| Crystal | Symmetry | Case | measured | Functional | Remark | Result |
|---|---|---|---|---|---|---|
| CuSiO3 (copper(II) metasilicate) | #51 | -1.6% equibiaxial strain in (001) | - | r2SCAN+D3(BJ) | not the ground state | net spin moment 0.2 Bohr magnetons per atom |
| CaFeNiSi2 | #119 | - | - | rSCAN | - | computed band gap E_g 0.0 eV |
| ZnTi2Te4 | #12 | - | - | r2SCAN | - | heat of formation -0.6 eV per atom |
| Ge2Bi2Te5 | #8 | +1.6% equibiaxial strain in (100) | - | MACE-MPA-0 (machine-learned potential) | - | volume per atom 34 Å³/atom |
| A15 Ti3Ir | Pm-3n | +1% uniaxial strain along [001] | unstrained Ti3Ir (Pm-3n): volume = 15.64 Å³/atom (diffraction) | PBEsol | - | volume per atom 15 Å³/atom |
| Mg2Ga2S5 | #164 | +1% equibiaxial strain in (0001) | - | r2SCAN+D3(BJ) | - | total energy per atom referenced to zero strain 1.811 meV atom⁻¹; mean biaxial stress (tension positive) 1.551 GPa |
| TiFeNi2 | I4/mmm | on the lattice of TiFePt2 | - | PBEsol+SOC | doubtful | net spin moment 0.6 Bohr magnetons per atom |
| MgNi2Ga | #221 | - | - | PBEsol | - | D(E) averaged from about 0.4 eV below to about 0.4 eV above E_F 0.542 states/eV per atom; Hill-averaged shear modulus G_H 45.99 GPa; polycrystalline Young's modulus (Hill) 122.7 GPa; highest Γ-point phonon frequency of the simulation cell 334.1 1/cm; ν (Hill average) 0.334 |